Calculated properties

| compound | space group | method | result | expt. |
|---|---|---|---|---|
| Heusler LiPd2Si | - | DFT (r2SCAN) | ρ 7.998 g cm⁻³; avg. NN distance rNN 2.557 angstrom; unit cell dimension a 5.904 angstrom; mean bond length between the Si site and its 8 nearest neighbours 2.557 angstrom | a = 5.906 Å (Heusler L21, 300 K, powder XRD) |
| zinc metasilicate (ZnSiO3) | C2/m | DFT-PBE | ρ 4.792 g cm⁻³; avg. NN distance rNN 1.775 angstrom; unit cell dimension a 12.29 angstrom; unit-cell parameter b 2.851 angstrom; lattice constant c 5.816 angstrom; angle between the a and c axes of the conventional cell 105.8 deg | ZnSiO3 (ilmenite, R-3): density = 5.253 g/cm³ (X-ray density, powder X-ray diffraction) |
| BaHf3O9Sr2 | P-3m1 | DFT-PBE | ρ 7.576 g cm⁻³; avg. NN distance rNN 2.247 angstrom; unit cell dimension a 5.897 angstrom; lattice constant c 7.219 angstrom; mean bond length between the Hf site and its 6 nearest neighbours 2.085 angstrom | - |
| Co2NiRu3 | Cmmm | DFT-PBEsol | ρ 11.23 g cm⁻³; avg. NN distance rNN 2.536 angstrom; unit cell dimension a 3.626 angstrom; unit-cell parameter b 10.89 angstrom; lattice constant c 3.593 angstrom; mean bond length between the Ru site and its 14 nearest neighbours 2.705 angstrom | - |